DFT results

DFT (r2SCAN) run on CdGeO₃ ilmenite (R3̄, #148) finished: volume = 11.3 A^3/atom [expt.: CdGeO3 (C2/c): volume 13.41 Å³/atom (diffraction)]
r2SCAN+rVV10 run on Ag2BeSnTe4 (I-4) finished: volume = 29.8 A^3/atom
DFT (r2SCAN) run on HfTi2O6 (Pbcn) finished: volume = 10.4 A^3/atom
r2SCANh run on Cd₇SnSi₈P₁₆ (I4̄, #82), treated as non-magnetic finished: volume = 21.4 A^3/atom
HSEsol run on Sc₂SiSe (I4₁/amd, #141) finished: volume = 19.9 A^3/atom
r2SCAN+U run on La₃Cu₂₈ScO₄₈ (R3, #146) finished: volume = 9.6 A^3/atom
DFT (r2SCAN) run on Bi₇MoSi₈O₂₈ (P1, #1) finished: volume = 13.3 A^3/atom
DFT (r2SCAN) run on SrZrTeO₆ (P312, #149) finished: volume = 14.9 A^3/atom